Calculated properties

Within AMSET without the carriers' screening of phonons (r2SCAN's bands fitted to HSE06's, with spin-orbit coupling), olivine-type Mg2GeSe4 is found to have a p-type carrier mobility at 300 K computed with AMSET of 20 cm2/V·s, a (S²σ)_max for hole doping (AMSET, T = 300 K) of 2.8 μW/(cm K²), an AMSET thermopower at 300 K for 10¹⁹ cm⁻³ hole doping of 271 μV/K, a figure of merit zT at 300 K and optimal hole doping, using an assumed value of κl of 0.07, a μh (AMSET, 300 K, second-best axis) of 24 cm2/V·s and a hole POP scattering rate at 300 K (undoped crystal) of 85.5 per ps.

Ba2CuScO4 (P4/mmm) (temperature: 300, carriers: holes, doping: 19) was studied in AMSET, without screening, in r2SCAN+U with spin-orbit coupling, where its p-type carrier mobility at 300 K computed with AMSET equals 7 cm2/V·s, its AMSET thermopower at 300 K for 10¹⁹ cm⁻³ hole doping equals 328 μV/K and its (S²σ)_max for hole doping (AMSET, T = 300 K) equals 3.7 μW/(cm K²).

chalcopyrite BeSnP2 (temperature: 300, bands: hse06, carriers: holes, doping: 19) was studied in AMSET (r2SCAN's bands fitted to HSE06's, with spin-orbit coupling), where its p-type carrier mobility at 300 K computed with AMSET equals 307 cm2/V·s, its μh (AMSET, 300 K, second-best axis) equals 315 cm2/V·s, its ratio of POP to total scattering rate for holes in the pristine crystal at T = 300 K equals 91 %, its hole POP scattering rate at 300 K (undoped crystal) equals 13.0 per ps, its hole mobility at p = 10¹⁹ cm⁻³ and 300 K (AMSET) equals 144 cm2/V·s and its p-type conductivity at p = 10¹⁹ cm⁻³ and 300 K (AMSET) equals 231 S/cm.

Within AMSET without the carriers' screening of phonons (r2SCAN's bands fitted to HSE06's, with spin-orbit coupling), AgZnGaS3 (C222) (temperature: 300, bands: hse06, carriers: holes, doping: 19) is found to have a p-type carrier mobility at 300 K computed with AMSET of 28 cm2/V·s, a μh (AMSET, 300 K, second-best axis) of 28 cm2/V·s, a ratio of POP to total scattering rate for holes in the pristine crystal at T = 300 K of 94 %, a hole POP scattering rate at 300 K (undoped crystal) of 61.4 per ps, a hole mobility at p = 10¹⁹ cm⁻³ and 300 K (AMSET) of 16 cm2/V·s and a p-type conductivity at p = 10¹⁹ cm⁻³ and 300 K (AMSET) of 26 S/cm.

Within AMSET (r2SCAN's bands fitted to HSE06's, with spin-orbit coupling), Ba5Ce4ZrO15 (C2/m) is found to have a p-type carrier mobility at 300 K computed with AMSET of 3.11 cm2/V·s, a (S²σ)_max for hole doping (AMSET, T = 300 K) of 4.2 μW/(cm K²), an AMSET thermopower at 300 K for 10¹⁹ cm⁻³ hole doping of 388 μV/K, a figure of merit zT at 300 K and optimal hole doping, using an assumed value of κl of 0.12, a μh (AMSET, 300 K, second-best axis) of 3 cm2/V·s and a hole POP scattering rate at 300 K (undoped crystal) of 101.6 per ps.

Within AMSET in r2SCAN with spin-orbit coupling, TiNb3O6 (R-3) (temperature: 300, carriers: holes, doping: 19) is found to have a p-type carrier mobility at 300 K computed with AMSET of 11.95 cm2/V·s, an AMSET thermopower at 300 K for 10¹⁹ cm⁻³ hole doping of 419 μV/K and a (S²σ)_max for hole doping (AMSET, T = 300 K) of 16.9 μW/(cm K²).

Within AMSET without the carriers' screening of phonons (r2SCAN's bands fitted to HSE06's, with spin-orbit coupling), MgHgSe2 (Pmn21) is found to have a p-type carrier mobility at 300 K computed with AMSET of 19 cm2/V·s, a (S²σ)_max for hole doping (AMSET, T = 300 K) of 4.6 μW/(cm K²), an AMSET thermopower at 300 K for 10¹⁹ cm⁻³ hole doping of 324 μV/K, a figure of merit zT at 300 K and optimal hole doping, using an assumed value of κl of 0.13, a μh (AMSET, 300 K, second-best axis) of 9 cm2/V·s and a hole POP scattering rate at 300 K (undoped crystal) of 156.9 per ps.

Cd3Se2S (Cc) was studied in AMSET without the carriers' screening of phonons (r2SCAN's bands fitted to HSE06's, with spin-orbit coupling), where its p-type carrier mobility at 300 K computed with AMSET equals 24 cm2/V·s, its (S²σ)_max for hole doping (AMSET, T = 300 K) equals 5.4 μW/(cm K²), its AMSET thermopower at 300 K for 10¹⁹ cm⁻³ hole doping equals 313 μV/K, its figure of merit zT at 300 K and optimal hole doping, using an assumed value of κl equals 0.14, its μh (AMSET, 300 K, second-best axis) equals 22 cm2/V·s and its hole POP scattering rate at 300 K (undoped crystal) equals 80.6 per ps.

Within AMSET, without screening, in r2SCAN with spin-orbit coupling, Ta2Ni3Se8 (Pbam) (temperature: 300, carriers: holes, doping: 19) is found to have a p-type carrier mobility at 300 K computed with AMSET of 17 cm2/V·s, an AMSET thermopower at 300 K for 10¹⁹ cm⁻³ hole doping of 490 μV/K and a (S²σ)_max for hole doping (AMSET, T = 300 K) of 17.3 μW/(cm K²).

MgCd2O3 (P-3m1) (temperature: 300, bands: hse06, carriers: holes, doping: 19) was studied in AMSET (r2SCAN's bands fitted to HSE06's, with spin-orbit coupling), where its p-type carrier mobility at 300 K computed with AMSET equals 22.4 cm2/V·s, its μh (AMSET, 300 K, second-best axis) equals 16 cm2/V·s, its ratio of POP to total scattering rate for holes in the pristine crystal at T = 300 K equals 91 %, its hole POP scattering rate at 300 K (undoped crystal) equals 63.8 per ps, its hole mobility at p = 10¹⁹ cm⁻³ and 300 K (AMSET) equals 20 cm2/V·s and its p-type conductivity at p = 10¹⁹ cm⁻³ and 300 K (AMSET) equals 32 S/cm.

Ga4GeSb2Te (I-42m) was studied in AMSET without the carriers' screening of phonons (r2SCAN's bands fitted to HSE06's, with spin-orbit coupling), where its p-type carrier mobility at 300 K computed with AMSET equals 511 cm2/V·s, its (S²σ)_max for hole doping (AMSET, T = 300 K) equals 20.7 μW/(cm K²), its AMSET thermopower at 300 K for 10¹⁹ cm⁻³ hole doping equals 218 μV/K, its figure of merit zT at 300 K and optimal hole doping, using an assumed value of κl equals 0.41, its μh (AMSET, 300 K, second-best axis) equals 521 cm2/V·s and its hole POP scattering rate at 300 K (undoped crystal) equals 9.3 per ps.

SiSe2 (P42/nmc) (temperature: 300, carriers: holes, doping: 19) was studied in AMSET in r2SCAN with spin-orbit coupling, where its p-type carrier mobility at 300 K computed with AMSET equals 39 cm2/V·s, its AMSET thermopower at 300 K for 10¹⁹ cm⁻³ hole doping equals 466 μV/K and its (S²σ)_max for hole doping (AMSET, T = 300 K) equals 41.1 μW/(cm K²).

SrIn2N2 (R-3m) was studied in AMSET without the carriers' screening of phonons (r2SCAN's bands fitted to HSE06's, with spin-orbit coupling), where its p-type carrier mobility at 300 K computed with AMSET equals 204 cm2/V·s, its (S²σ)_max for hole doping (AMSET, T = 300 K) equals 9.4 μW/(cm K²), its AMSET thermopower at 300 K for 10¹⁹ cm⁻³ hole doping equals 257 μV/K, its figure of merit zT at 300 K and optimal hole doping, using an assumed value of κl equals 0.27, its μh (AMSET, 300 K, second-best axis) equals 27 cm2/V·s and its hole POP scattering rate at 300 K (undoped crystal) equals 19.5 per ps.

ScAlCO (P63mc) (temperature: 300, carriers: holes, doping: 19) was studied in AMSET in r2SCAN, where its p-type carrier mobility at 300 K computed with AMSET equals 88 cm2/V·s, its AMSET thermopower at 300 K for 10¹⁹ cm⁻³ hole doping equals 334 μV/K and its (S²σ)_max for hole doping (AMSET, T = 300 K) equals 26.5 μW/(cm K²).

LaCdAsO (P4/nmm) (temperature: 300, bands: hse06, carriers: holes, doping: 19) was studied in AMSET without the carriers' screening of phonons (r2SCAN's bands fitted to HSE06's, with spin-orbit coupling), where its p-type carrier mobility at 300 K computed with AMSET equals 47 cm2/V·s, its μh (AMSET, 300 K, second-best axis) equals 64 cm2/V·s, its ratio of POP to total scattering rate for holes in the pristine crystal at T = 300 K equals 98 %, its hole POP scattering rate at 300 K (undoped crystal) equals 77.1 per ps, its hole mobility at p = 10¹⁹ cm⁻³ and 300 K (AMSET) equals 34 cm2/V·s and its p-type conductivity at p = 10¹⁹ cm⁻³ and 300 K (AMSET) equals 54 S/cm.

Bi2OS2 (P4/nmm) was studied in AMSET without the carriers' screening of phonons (r2SCAN's bands fitted to HSE06's, with spin-orbit coupling), where its p-type carrier mobility at 300 K computed with AMSET equals 124 cm2/V·s, its (S²σ)_max for hole doping (AMSET, T = 300 K) equals 15.6 μW/(cm K²), its AMSET thermopower at 300 K for 10¹⁹ cm⁻³ hole doping equals 261 μV/K, its figure of merit zT at 300 K and optimal hole doping, using an assumed value of κl equals 0.37, its μh (AMSET, 300 K, second-best axis) equals 186 cm2/V·s and its hole POP scattering rate at 300 K (undoped crystal) equals 63.7 per ps.

LiCd2InSe4 (Pmn21) (temperature: 300, carriers: holes, doping: 19) was studied in AMSET in r2SCAN with spin-orbit coupling, where its p-type carrier mobility at 300 K computed with AMSET equals 13 cm2/V·s, its AMSET thermopower at 300 K for 10¹⁹ cm⁻³ hole doping equals 350 μV/K and its (S²σ)_max for hole doping (AMSET, T = 300 K) equals 12.9 μW/(cm K²).

ε-indium sulfide (temperature: 300, bands: hse06, carriers: holes, doping: 19) was studied in AMSET without the carriers' screening of phonons (r2SCAN's bands fitted to HSE06's, with spin-orbit coupling), where its p-type carrier mobility at 300 K computed with AMSET equals 23 cm2/V·s, its μh (AMSET, 300 K, second-best axis) equals 25 cm2/V·s, its ratio of POP to total scattering rate for holes in the pristine crystal at T = 300 K equals 99 %, its hole POP scattering rate at 300 K (undoped crystal) equals 87.3 per ps, its hole mobility at p = 10¹⁹ cm⁻³ and 300 K (AMSET) equals 18 cm2/V·s and its p-type conductivity at p = 10¹⁹ cm⁻³ and 300 K (AMSET) equals 28 S/cm.

ZnInGaO4 (R3m) was studied in AMSET without the carriers' screening of phonons (r2SCAN's bands fitted to HSE06's, with spin-orbit coupling), where its p-type carrier mobility at 300 K computed with AMSET equals 7 cm2/V·s, its AMSET thermopower at 300 K for 10¹⁹ cm⁻³ hole doping equals 437 μV/K, its μh (AMSET, 300 K, second-best axis) equals 11 cm2/V·s, its hole POP scattering rate at 300 K (undoped crystal) equals 75.6 per ps, its ratio of POP to total scattering rate for holes in the pristine crystal at T = 300 K equals 81 % and its p-type conductivity at p = 10¹⁹ cm⁻³ and 300 K (AMSET) equals 7 S/cm.

Ga4SiSb2Te (I-42m) was studied in AMSET without the carriers' screening of phonons (r2SCAN's bands fitted to HSE06's, with spin-orbit coupling), where its p-type carrier mobility at 300 K computed with AMSET equals 496 cm2/V·s, its (S²σ)_max for hole doping (AMSET, T = 300 K) equals 18.6 μW/(cm K²), its AMSET thermopower at 300 K for 10¹⁹ cm⁻³ hole doping equals 212 μV/K, its figure of merit zT at 300 K and optimal hole doping, using an assumed value of κl equals 0.36, its μh (AMSET, 300 K, second-best axis) equals 529 cm2/V·s and its hole POP scattering rate at 300 K (undoped crystal) equals 10.1 per ps.

Within AMSET without the carriers' screening of phonons (r2SCAN's bands fitted to HSE06's, with spin-orbit coupling), Ag2BeSiTe4 (I-4) is found to have a p-type carrier mobility at 300 K computed with AMSET of 226 cm2/V·s, a (S²σ)_max for hole doping (AMSET, T = 300 K) of 7.6 μW/(cm K²), an AMSET thermopower at 300 K for 10¹⁹ cm⁻³ hole doping of 199 μV/K, a figure of merit zT at 300 K and optimal hole doping, using an assumed value of κl of 0.17, a μh (AMSET, 300 K, second-best axis) of 180 cm2/V·s and a hole POP scattering rate at 300 K (undoped crystal) of 18.9 per ps.

stannite Cu2CdSiTe4 (I-42m) was studied in AMSET without the carriers' screening of phonons (r2SCAN's bands fitted to HSE06's, with spin-orbit coupling), where its p-type carrier mobility at 300 K computed with AMSET equals 210 cm2/V·s, its (S²σ)_max for hole doping (AMSET, T = 300 K) equals 14.4 μW/(cm K²), its AMSET thermopower at 300 K for 10¹⁹ cm⁻³ hole doping equals 253 μV/K, its figure of merit zT at 300 K and optimal hole doping, using an assumed value of κl equals 0.34, its μh (AMSET, 300 K, second-best axis) equals 197 cm2/V·s and its hole POP scattering rate at 300 K (undoped crystal) equals 19.0 per ps.

Within AMSET without the carriers' screening of phonons (r2SCAN's bands fitted to HSE06's, with spin-orbit coupling), Cu2CdSiTe2Se2 (C2) (temperature: 300, bands: hse06, carriers: holes, doping: 19) is found to have a p-type carrier mobility at 300 K computed with AMSET of 167 cm2/V·s, a μh (AMSET, 300 K, second-best axis) of 132 cm2/V·s, a ratio of POP to total scattering rate for holes in the pristine crystal at T = 300 K of 97 %, a hole POP scattering rate at 300 K (undoped crystal) of 26.7 per ps, a hole mobility at p = 10¹⁹ cm⁻³ and 300 K (AMSET) of 86 cm2/V·s and a p-type conductivity at p = 10¹⁹ cm⁻³ and 300 K (AMSET) of 138 S/cm.

Within AMSET without the carriers' screening of phonons (r2SCAN's bands fitted to HSE06's, with spin-orbit coupling), chalcopyrite copper gallium telluride is found to have a p-type carrier mobility at 300 K computed with AMSET of 295 cm2/V·s, a (S²σ)_max for hole doping (AMSET, T = 300 K) of 16.2 μW/(cm K²), an AMSET thermopower at 300 K for 10¹⁹ cm⁻³ hole doping of 245 μV/K, a figure of merit zT at 300 K and optimal hole doping, using an assumed value of κl of 0.37, a μh (AMSET, 300 K, second-best axis) of 291 cm2/V·s and a hole POP scattering rate at 300 K (undoped crystal) of 13.9 per ps. Experiment gives it a hole mobility of 50 cm²/(V s) (1e+18 carriers per cm³, 298 K, p-type).

Within AMSET without the carriers' screening of phonons (r2SCAN's bands fitted to HSE06's, with spin-orbit coupling), CuHg2AlTe4 (Pmn21) is found to have a p-type carrier mobility at 300 K computed with AMSET of 69 cm2/V·s, a (S²σ)_max for hole doping (AMSET, T = 300 K) of 7.3 μW/(cm K²), an AMSET thermopower at 300 K for 10¹⁹ cm⁻³ hole doping of 203 μV/K, a figure of merit zT at 300 K and optimal hole doping, using an assumed value of κl of 0.15, a μh (AMSET, 300 K, second-best axis) of 59 cm2/V·s and a hole POP scattering rate at 300 K (undoped crystal) of 60.5 per ps.

Within AMSET without the carriers' screening of phonons (r2SCAN's bands fitted to HSE06's, with spin-orbit coupling), tetragonal TlInTe2 (I4/mcm) is found to have a p-type carrier mobility at 300 K computed with AMSET of 33 cm2/V·s, a (S²σ)_max for hole doping (AMSET, T = 300 K) of 2.7 μW/(cm K²), an AMSET thermopower at 300 K for 10¹⁹ cm⁻³ hole doping of 215 μV/K, a figure of merit zT at 300 K and optimal hole doping, using an assumed value of κl of 0.08, a μh (AMSET, 300 K, second-best axis) of 45 cm2/V·s and a hole POP scattering rate at 300 K (undoped crystal) of 130.1 per ps. Measurements on it find a hole mobility of 600 cm²/(V s).

Within AMSET without the carriers' screening of phonons (r2SCAN's bands fitted to HSE06's, with spin-orbit coupling), AgZn2InTe4 (I-42m) is found to have a p-type carrier mobility at 300 K computed with AMSET of 103 cm2/V·s, a (S²σ)_max for hole doping (AMSET, T = 300 K) of 10.0 μW/(cm K²), an AMSET thermopower at 300 K for 10¹⁹ cm⁻³ hole doping of 245 μV/K, a figure of merit zT at 300 K and optimal hole doping, using an assumed value of κl of 0.22, a μh (AMSET, 300 K, second-best axis) of 111 cm2/V·s and a hole POP scattering rate at 300 K (undoped crystal) of 35.0 per ps.

Within AMSET without the carriers' screening of phonons (r2SCAN's bands fitted to HSE06's, with spin-orbit coupling), SbSiTe3 (R-3) (temperature: 300, bands: hse06, carriers: holes, doping: 19) is found to have a p-type carrier mobility at 300 K computed with AMSET of 49 cm2/V·s, a μh (AMSET, 300 K, second-best axis) of 35 cm2/V·s, a ratio of POP to total scattering rate for holes in the pristine crystal at T = 300 K of 93 %, a hole POP scattering rate at 300 K (undoped crystal) of 63.2 per ps, a hole mobility at p = 10¹⁹ cm⁻³ and 300 K (AMSET) of 41 cm2/V·s and a p-type conductivity at p = 10¹⁹ cm⁻³ and 300 K (AMSET) of 65 S/cm. Experiment gives it a hole mobility of 58 cm²/(V s) (polycrystal, 5.5e+19 carriers per cm³, 295 K, Hall mobility).

CaIn2N2 (R-3m) was studied in AMSET without the carriers' screening of phonons (r2SCAN's bands fitted to HSE06's, with spin-orbit coupling), where its p-type carrier mobility at 300 K computed with AMSET equals 185 cm2/V·s, its (S²σ)_max for hole doping (AMSET, T = 300 K) equals 15.0 μW/(cm K²), its AMSET thermopower at 300 K for 10¹⁹ cm⁻³ hole doping equals 311 μV/K, its figure of merit zT at 300 K and optimal hole doping, using an assumed value of κl equals 0.42, its μh (AMSET, 300 K, second-best axis) equals 24 cm2/V·s and its hole POP scattering rate at 300 K (undoped crystal) equals 16.0 per ps.

AgMg2AlTe4 (I-42m) (temperature: 300, carriers: holes, doping: 19) was studied in AMSET in r2SCAN with spin-orbit coupling, where its p-type carrier mobility at 300 K computed with AMSET equals 39 cm2/V·s, its AMSET thermopower at 300 K for 10¹⁹ cm⁻³ hole doping equals 298 μV/K and its (S²σ)_max for hole doping (AMSET, T = 300 K) equals 14.3 μW/(cm K²).

orthorhombic InS (Pnnm) (temperature: 300, carriers: holes, doping: 19) was studied in AMSET in r2SCAN with spin-orbit coupling, where its p-type carrier mobility at 300 K computed with AMSET equals 71 cm2/V·s, its AMSET thermopower at 300 K for 10¹⁹ cm⁻³ hole doping equals 241 μV/K and its (S²σ)_max for hole doping (AMSET, T = 300 K) equals 11.9 μW/(cm K²).